At the r²SCAN level, Ba2 Hf1 Nb1 Te6 in No. 14 shows a V/N of 33.2 Å3/atom.
At the r²SCAN level, BaSrHf2N4 in P21/m shows a calculated minimum direct energy gap of 1.82 eV.
According to r²SCAN, TaZn in R-3m has a V/N of 15.5 Å3/atom.
According to r2SCAN+rVV10, Fe1 Ta2 Te6 in No. 12 has a min(E_non-FM) − EFM of -35 meV per magnetic atom.
At the r²SCAN level, Al1 Rh1 Sc1 Zn1 in No. 216 shows a rigidity modulus of 39.8 GPa and a Young's modulus (Y) of 109 GPa.
At the HSE level, Ac1 Ag1 Al1 Nb1 O6 in No. 146 shows a calculated VBM–CBM gap of 4.03 eV.
According to r²SCAN, a (111) slab of barium boride in No. 221 has a surface energy per unit area of 1.95 J/m².
At the r2SCAN+rVV10 level, a (100) slab of Ag1 P1 Se1 in No. 62 shows a surface energy per unit area of 0.36 J/m².
At the r2SCAN+rVV10 level, Bi3 Pd5 Sc2 in No. 15 shows a crystallographic density Dx of 10.56 g/cm^3, an energy relative to competing phases of 147 meV atom⁻¹, a cohesive energy (E_coh) of 4.38 eV/atom and a DOS at EF of 0.49 per eV per atom.
At the r²SCAN level, a (100) slab of Mo2 Nd1 O7 in No. 62 shows a work function of 6.41 eV.
According to r²SCAN, B1 Ir4 in No. 11 has a crystallographic density Dx of 20.15 g/cm^3, an energy relative to competing phases of 52 meV atom⁻¹, a cohesive energy (E_coh) of 7.01 eV/atom and a DOS at EF of 0.67 per eV per atom.
At the r2SCAN+rVV10 level, SnNb2O5 in Pmmm shows a net magnetic moment μ of 0.00 μ_B/atom.
According to HSE, manganese monosulfide in No. 194 has a calculated VBM–CBM gap of 2.20 eV.
According to HSE06+MBD-FI (on r2SCAN+D4's structures), 2H-WS2 in P63/mmc (scheme: MBD-FI, parts: layers) has an exfoliation energy at the HSE06+MBD-FI level of 18.6 meV/Å².
According to r2SCAN+rVV10, WO2 in P21/m has a V/N of 11.8 Å3/atom. Experimentally, WO2 (P21/c) has a volume of 11.09 Å³/atom (diffraction).
According to r2SCAN with spin-orbit coupling in second variation, Co12 Fe3 W2 Y2 in No. 166 has an orbital magnetic moment of the most magnetic atom (r2SCAN) of 0.071 μ_B.
At the G₀W₀@r2SCAN, before the exciton level, ScMoO4F in Pnma shows a calculated Eg (G0W0, no excitonic correction) of 6.64 eV.
According to r²SCAN, N1 O5 Ti4 in No. 24 has a net magnetic moment μ of 0.29 μ_B/atom.
At the r2SCAN+U level, Fe1 Mn2 O6 Os1 in No. 146 (remark: with spin-orbit coupling) shows an energy relative to competing phases of 42 meV atom⁻¹.
At the r²SCAN level, B2 Fe2 Y1 in No. 139 shows a crystallographic density Dx of 6.19 g/cm^3, an energy relative to competing phases of 48 meV atom⁻¹, a cohesive energy (E_coh) of 5.51 eV/atom and a DOS at EF of 0.33 per eV per atom.
At the HSE level, Ba2 Fe3 O8 in No. 121 shows a maximum magnetic moment on an individual atom of 3.72 μ_B, a saturation magnetic polarisation Js of 0.00 T and a min(E_non-FM) − EFM of -324 meV per magnetic atom.
At the r²SCAN level, Ba4 Cr1 O12 Ru2 Sc1 in No. 123 shows a V/N of 13.0 Å3/atom.
At the r2SCAN+rVV10 level, Au3 S3 Y1 in No. 57 shows a crystallographic density Dx of 7.72 g/cm^3, an energy relative to competing phases of 48 meV atom⁻¹ and a cohesive energy (E_coh) of 4.43 eV/atom.
According to r²SCAN, C3 Mo2 Nb2 in No. 12 has a V/N of 12.1 Å3/atom.
According to r²SCAN, Ba1 O4 Zn3 in No. 20 has a V/N of 15.7 Å3/atom.
According to r²SCAN, Hf1 O3 Ra1 in No. 221 has a V/N of 15.0 Å3/atom.
According to r²SCAN, Pd2HfO6 in P-3m1 has a V/N of 12.3 Å3/atom.
At the GGA-PBEsol level, Ac1 Fe1 Ni2 in No. 166 shows a crystallographic density Dx of 9.17 g/cm^3, an energy relative to competing phases of 55 meV atom⁻¹ and a DOS at EF of 0.59 per eV per atom.
At the r²SCAN level, a (213̄0) slab of Be3 Mg1 P4 Si1 in No. 186 (remark: perhaps lowered by a distortion) shows a surface energy per unit area of 0.88 J/m².
According to r²SCAN, Cu3 Sn1 in No. 63 has a rigidity modulus of 46 GPa and a Young's modulus (Y) of 124 GPa. In experiments on it, the shear modulus is 46.7 GPa (by the pulse-echo method) and the Young's modulus is 123.2 GPa (by the pulse-echo method).
According to r2SCAN+U, Ca1 Cu2 F8 Pb1 in No. 124 has a rigidity modulus of 26 GPa and a Young's modulus (Y) of 71 GPa.
At the PBEsol+DMFT at 600 K with a fixed double counting level, Co5 Si3 in No. 140 (double counting: fixed, bands: pbesol, kelvin: 600) shows a relative DMFT spectral weight of the magnetic ions at the poorer gap edge (taken as 0 for no gap or a gap set by a wide band) of 0.00 %.